Computed values

Fe2ZnSn4 [R-3m]
functional: PET-OMat-S (machine-learned potential)
remark: not the ground state
elastic stiffness constant C44: 26.34 GPa
νH: 0.264
longitudinal wave velocity of the polycrystalline aggregate: 3.188 km/s
isotropic aggregate VS: 1.805 km/s
Debye temperature from elastic constants: 218.2 K

CaRu₂BGe₂ [P4/mmm, #123]
functional: PET-OMAD-S (machine-learned potential)
elastic stiffness constant C44: 56.23 GPa
νH: 0.237
longitudinal wave velocity of the polycrystalline aggregate: 6.033 km/s
isotropic aggregate VS: 3.542 km/s
Debye temperature from elastic constants: 468.9 K

LaAg2Al2 [I4/mmm]
functional: PET-MAD-S 1.6 (machine-learned potential)
remark: doubtful: it relaxed to a cell whose proportions differ from the given one's by over 8%
elastic stiffness constant C44: 42.36 GPa
νH: 0.341
longitudinal wave velocity of the polycrystalline aggregate: 4.182 km/s
isotropic aggregate VS: 2.054 km/s
Debye temperature from elastic constants: 248.1 K

MnNi2Al4 [R-3m]
functional: PET-OMat-S (machine-learned potential)
elastic stiffness constant C44: 72.08 GPa
νH: 0.247
longitudinal wave velocity of the polycrystalline aggregate: 6.729 km/s
isotropic aggregate VS: 3.900 km/s
Debye temperature from elastic constants: 541.1 K

9R-barium germanate
functional: rigid-ion Morse (force field)
elastic stiffness constant C44: 53.36 GPa
νH: 0.276
longitudinal wave velocity of the polycrystalline aggregate: 5.869 km/s
isotropic aggregate VS: 3.264 km/s
Debye temperature from elastic constants: 458.3 K

Pb₃BiO₆ [R3̄, #148]
functional: SevenNet-l3i5 (machine-learned potential)
elastic stiffness constant C44: 37.77 GPa
νH: 0.301
longitudinal wave velocity of the polycrystalline aggregate: 3.736 km/s
isotropic aggregate VS: 1.993 km/s
Debye temperature from elastic constants: 259.7 K

WRu₂Zn [Fm3̄m, #225]
functional: vdW-DF3-opt1
elastic stiffness constant C44: 132.6 GPa
νH: 0.319
longitudinal wave velocity of the polycrystalline aggregate: 5.682 km/s
isotropic aggregate VS: 2.928 km/s
Debye temperature from elastic constants: 405.4 K

ZrCo₅ [F4̄3m, #216]
functional: r2SCAN
elastic stiffness constant C44: 92.20 GPa
largest on-site spin moment: 1.884 Bohr magnetons
orbital moment of the most magnetic element: 0.085 Bohr magnetons
νH: 0.349
longitudinal wave velocity of the polycrystalline aggregate: 5.507 km/s
isotropic aggregate VS: 2.655 km/s

In₃VO₇ [R3m, #160]
functional: PET-MAD-S 1.6 (machine-learned potential)
elastic stiffness constant C44: 44.00 GPa
νH: 0.384
longitudinal wave velocity of the polycrystalline aggregate: 5.152 km/s
isotropic aggregate VS: 2.238 km/s
Debye temperature from elastic constants: 306.8 K

BaMg₂LaCu [P4/mmm, #123]
functional: SevenNet-l3i5 (machine-learned potential)
elastic stiffness constant C44: 4.35 GPa
νH: 0.346
longitudinal wave velocity of the polycrystalline aggregate: 3.058 km/s
isotropic aggregate VS: 1.486 km/s
Debye temperature from elastic constants: 159.7 K

FeCoGa [I4mm, #107]
functional: SevenNet-0 (machine-learned potential)
remark: doubtful: it relaxed to a cell whose proportions differ from the given one's by over 8%
elastic stiffness constant C44: 66.68 GPa
νH: 0.380
longitudinal wave velocity of the polycrystalline aggregate: 4.798 km/s
isotropic aggregate VS: 2.112 km/s
Debye temperature from elastic constants: 309.0 K

HgMg₃Se₂Te₂ [R3m, #160]
functional: MACE-MPA-0 (machine-learned potential)
elastic stiffness constant C44: 11.10 GPa
νH: 0.339
longitudinal wave velocity of the polycrystalline aggregate: 3.542 km/s
isotropic aggregate VS: 1.750 km/s
Debye temperature from elastic constants: 185.2 K

Sc₂PtPdGa₂ [P6̄m2, #187]
functional: SevenNet-l3i5 (machine-learned potential)
elastic stiffness constant C44: 12.52 GPa
νH: 0.412
longitudinal wave velocity of the polycrystalline aggregate: 4.167 km/s
isotropic aggregate VS: 1.609 km/s
Debye temperature from elastic constants: 209.4 K

FeCo₂In [P4/mmm, #123]
functional: MACE-MPA-0 (machine-learned potential)
elastic stiffness constant C44: 129.8 GPa
νH: 0.306
longitudinal wave velocity of the polycrystalline aggregate: 5.512 km/s
isotropic aggregate VS: 2.912 km/s
Debye temperature from elastic constants: 406.9 K

Zn₃InBiSe₆ [R3, #146]
functional: SevenNet-0 (machine-learned potential)
elastic stiffness constant C44: 9.98 GPa
νH: 0.323
longitudinal wave velocity of the polycrystalline aggregate: 2.868 km/s
isotropic aggregate VS: 1.466 km/s
Debye temperature from elastic constants: 161.1 K

Co₃Cd₂ [P4/mmm, #123]
functional: SevenNet-0 (machine-learned potential)
remark: doubtful: it relaxed to a cell whose proportions differ from the given one's by over 8%
elastic stiffness constant C44: 57.19 GPa
νH: 0.327
longitudinal wave velocity of the polycrystalline aggregate: 4.378 km/s
isotropic aggregate VS: 2.221 km/s
Debye temperature from elastic constants: 302.6 K

Cu [Fm-3m]
functional: r2SCAN
elastic stiffness constant C44: 90.00 GPa
νH: 0.342
longitudinal wave velocity of the polycrystalline aggregate: 5.080 km/s
isotropic aggregate VS: 2.488 km/s
Debye temperature from elastic constants: 368.8 K
expt.: C44 75.7 GPa (fcc), Poisson's ratio 0.35 (fcc), longitudinal speed of sound 4660 m/s (sheet, grade M-1, acoustic wave velocities), transverse speed of sound 2260 m/s, or 2.26 km/s (mean value), Debye temperature 343 K (compiled low-temperature limit)

HfFeAs [P6̄2m, #189], in the NbFeAs lattice
functional: PET-OMat-S (machine-learned potential)
elastic stiffness constant C44: 111.9 GPa
νH: 0.312
longitudinal wave velocity of the polycrystalline aggregate: 5.212 km/s
isotropic aggregate VS: 2.724 km/s
Debye temperature from elastic constants: 373.6 K

InGa2Al2P5 [I-4m2]
functional: GFN1-xTB (tight binding)
elastic stiffness constant C44: 45.98 GPa
νH: 0.286
empirically estimated Vickers hardness: 5.386 GPa
longitudinal wave velocity of the polycrystalline aggregate: 5.918 km/s
isotropic aggregate VS: 3.241 km/s
Debye temperature from elastic constants: 380.3 K

K4Zn4As2BiSb [I4mm]
functional: PBEsol
elastic stiffness constant C44: 12.83 GPa
νH: 0.248
longitudinal wave velocity of the polycrystalline aggregate: 3.157 km/s
isotropic aggregate VS: 1.827 km/s
Debye temperature from elastic constants: 203.1 K

Ru₂RhAl [P4/mmm, #123]
functional: PET-OMat-S (machine-learned potential)
elastic stiffness constant C44: 142.0 GPa
νH: 0.351
longitudinal wave velocity of the polycrystalline aggregate: 5.792 km/s
isotropic aggregate VS: 2.778 km/s
Debye temperature from elastic constants: 386.1 K

Zr₄TiC₂Se [P6̄m2, #187]
functional: MACE-MPA-0 (machine-learned potential)
elastic stiffness constant C44: 38.93 GPa
νH: 0.316
longitudinal wave velocity of the polycrystalline aggregate: 5.757 km/s
isotropic aggregate VS: 2.985 km/s
Debye temperature from elastic constants: 386.2 K

MnPt₄Co₅ [P4/m, #83]
functional: SevenNet-0 (machine-learned potential)
elastic stiffness constant C44: 78.59 GPa
νH: 0.370
longitudinal wave velocity of the polycrystalline aggregate: 4.270 km/s
isotropic aggregate VS: 1.937 km/s
Debye temperature from elastic constants: 276.6 K

Ni₅Au [P4/mmm, #123]
functional: PET-OMat-S (machine-learned potential)
elastic stiffness constant C44: 97.30 GPa
νH: 0.348
longitudinal wave velocity of the polycrystalline aggregate: 4.898 km/s
isotropic aggregate VS: 2.364 km/s
Debye temperature from elastic constants: 345.3 K

Mg₃PtAg₂ [P4/mmm, #123]
functional: SevenNet-0 (machine-learned potential)
elastic stiffness constant C44: 32.75 GPa
νH: 0.409

HfW₂ [P6₃/mmc, #194]
functional: SevenNet-0 (machine-learned potential)
elastic stiffness constant C44: 46.34 GPa
νH: 0.393
longitudinal wave velocity of the polycrystalline aggregate: 4.236 km/s
isotropic aggregate VS: 1.777 km/s
Debye temperature from elastic constants: 226.2 K

TiWAl₁₀ [P312, #149]
functional: PET-OMat-S (machine-learned potential)
elastic stiffness constant C44: 92.33 GPa
νH: 0.210
longitudinal wave velocity of the polycrystalline aggregate: 6.874 km/s
isotropic aggregate VS: 4.166 km/s
Debye temperature from elastic constants: 546.4 K

ordered Sn₀.₅Si₆.₅Pb [P4̄2m, #111]
functional: PBEsol
elastic stiffness constant C44: 54.48 GPa
νH: 0.253
longitudinal wave velocity of the polycrystalline aggregate: 5.752 km/s
isotropic aggregate VS: 3.305 km/s
Debye temperature from elastic constants: 385.5 K

Ti₂Co₄InAl [P4/mmm, #123]
functional: MACE-MPA-0 (machine-learned potential)
elastic stiffness constant C44: 86.21 GPa
νH: 0.302
longitudinal wave velocity of the polycrystalline aggregate: 5.843 km/s
isotropic aggregate VS: 3.112 km/s
Debye temperature from elastic constants: 438.4 K

Ti₃Pt₄Bi₄ [I4̄2m, #121]
functional: PET-OMAD-S (machine-learned potential)
elastic stiffness constant C44: 39.97 GPa
νH: 0.356
longitudinal wave velocity of the polycrystalline aggregate: 3.647 km/s
isotropic aggregate VS: 1.722 km/s
Debye temperature from elastic constants: 204.3 K

LiCuGa₂Te₄ [I4̄2m, #121]
functional: PET-OMat-S (machine-learned potential)
elastic stiffness constant C44: 23.33 GPa
νH: 0.288
longitudinal wave velocity of the polycrystalline aggregate: 3.464 km/s
isotropic aggregate VS: 1.891 km/s
Debye temperature from elastic constants: 204.0 K

Ba₂ZrSnO₆ [P4/mmm, #123]
functional: MACE-MPA-0 (machine-learned potential)
elastic stiffness constant C44: 77.30 GPa
νH: 0.255
longitudinal wave velocity of the polycrystalline aggregate: 6.251 km/s
isotropic aggregate VS: 3.583 km/s
Debye temperature from elastic constants: 480.0 K